HSEsol run on Mo2S2SeTe in Cm finished: calculated minimum direct band gap = 1.720 eV
HSE06 run on (010)-oriented Na2HOBr surface in P21/m, 5.6 Å thin film finished: calculated minimum direct band gap = 4.374 eV
HISS run on Ga2PAs, film, in (110) orientation,, roughly 10 Å in thickness, outermost As sites occupied by N (remark: doubtful: the cells may differ in a second way, such as a distortion that only some of them made, so their differences needn't come from the stated change) finished: calculated minimum direct band gap = 1.069 eV
r2SCAN run on MgZn4Se5 in I-4 finished: calculated minimum direct band gap = 2.144 eV
HSE12 run on MnN in I4/m, (110) surface, 10.5 Å film (remark: doubtful) finished: calculated minimum direct band gap = 0.497 eV
PBEsol run on Pb4CdTe5, film, in (100) orientation,, ~8 Å thick ({322} of the parent cubic lattice), outermost Te replaced by S finished: calculated minimum direct band gap = 0.574 eV
MS2 run on table salt (NaCl), (001) facet, 11.2 Å thin film finished: calculated minimum direct band gap = 5.716 eV; vs measured: bulk NaCl (Fm-3m): band gap 8.8 eV (single crystal, approximate, from Wannier-Mott exciton series limit)
HISS+SOC run on cadmium orthostannate (Cd2SnO4) in C2/m, (110) facet, 12.5 Å thin film finished: calculated minimum direct band gap = 3.122 eV
HSE06 run on lead(II) selenide (PbSe) in P63/mmc, (11-20) facet, 4.2 Å thin film finished: calculated minimum direct band gap = 2.146 eV; vs measured: bulk PbSe (rocksalt, Fm-3m): smallest direct gap 0.29 eV (300 K, direct)
r²SCAN+D3(BJ) run on (001)-oriented KNaZnSe2 surface in C2/c, 8.1 Å thin film finished: calculated minimum direct band gap = 2.498 eV
HISS run on (110)-oriented full-Heusler Ba2AuSb surface, 11.5 Å thin film finished: calculated minimum direct band gap = 1.011 eV
HSE06 run on (010)-oriented GaAlB2P4 surface in Cm, 8.7 Å thin film finished: calculated minimum direct band gap = 1.600 eV
r²SCAN+SOC run on (110)-oriented Ba2SrSeO6 surface in Fm-3m, 11.8 Å thin film finished: calculated minimum direct band gap = 2.395 eV
mTASK run on (010)-oriented BeZnS2 surface in Pmc21, 18.8 Å thin film finished: calculated minimum direct band gap = 4.990 eV
PBEsol run on (010)-oriented Sc2GaAlN4 surface in C2/m, 6.1 Å thin film finished: calculated minimum direct band gap = 1.378 eV
HSE06 run on (010)-oriented BeCdSe2 surface in Pmc21, 20.9 Å thin film finished: calculated minimum direct band gap = 2.602 eV
PBEsol run on aluminium oxide (Al2O3) in Cmc21, (100) facet, 14.6 Å thin film finished: calculated minimum direct band gap = 1.999 eV; vs measured: bulk Al2O3 (R-3c): band gap 8.8 eV
HSE06 run on (010)-oriented Cd3Hg2Se2Te3 surface in Cm, 6.7 Å thin film finished: calculated minimum direct band gap = 1.821 eV
LDA run on PtSSe in P-3m1, sheet, 2 layers finished: calculated minimum direct band gap = 1.026 eV
PBEsol run on (100)-oriented SrIn2I4 surface in C2/m, 18.2 Å thin film finished: calculated minimum direct band gap = 2.409 eV
HSE06+D3 run on Ga4SeS3 in C2/m, 2D form, layer number N = 1 finished: calculated minimum direct band gap = 3.365 eV
PBEsol run on (010)-oriented InAl2P3 surface in Cc, 11.9 Å thin film finished: calculated minimum direct band gap = 1.602 eV
PBEsol run on (11-20)-oriented LaAgSeTe surface in R-3m, 7.1 Å thin film finished: calculated minimum direct band gap = 1.355 eV
LDA run on AuGaSe2 in P42/m, (101) surface, 4.4 Å film finished: calculated minimum direct band gap = 1.894 eV
HSE03 run on SrAu2SnS4 in I222 finished: calculated minimum direct band gap = 2.123 eV
HSE06 run on La2OS2, film, in (010) orientation,, around 8 Å in thickness, indices relative to the ordered structure's axes finished: calculated minimum direct band gap = 3.110 eV
HSE06 run on (110)-oriented Fr2NaAlCl6 surface in Fm-3m, 10.9 Å thin film finished: calculated minimum direct band gap = 4.983 eV
mBEEF run on (001)-oriented Sr3Si2As4 surface in C2/c, 12.4 Å thin film finished: calculated minimum direct band gap = 1.615 eV
HSE12 run on (11-20)-oriented BeHgS2 surface in R3m, 9.3 Å thin film finished: calculated minimum direct band gap = 2.772 eV
rVV10 run on uranyl metaborate (UB2O6) in C2/c, 2D form, layer number N = 1 finished: calculated minimum direct band gap = 2.517 eV
HSE06 run on CsK2Cl3 in Immm finished: calculated minimum direct band gap = 6.180 eV
HSE06 run on Pb4CdS5 in I4/m, (001) surface, 8.8 Å film finished: calculated minimum direct band gap = 1.915 eV